## K5NaP2 (space group P-6m2)
r²SCAN results
volumetric mass density: 1.78 g/cm^3
E_hull (compound itself excluded from the hull): 16 meV per atom
cohesive energy of the solid: 1.88 eV per atom

## TiRuAs (space group #46)
r2SCAN+rVV10 results
max. atomic moment: 0.47 μ_B
magnetization: 0.08 T
Fermi-level spin polarization magnitude: 2 %
energetic preference for ferromagnetism over the lowest-lying alternative ordering: 5 meV per magnetic atom

## TlAl3Te5 (space group P21)
r2SCAN+rVV10 results
average volume per atom: 33 Å3/atom

## monoclinic lithium carbonate
HSE06 results
calculated bandgap: 7.2 eV
measured: optical gap = 7.5 eV (roughly, between 7.1 and 7.6 eV by the onset's assumed shape, at 295 K, by reflection electron energy loss spectroscopy)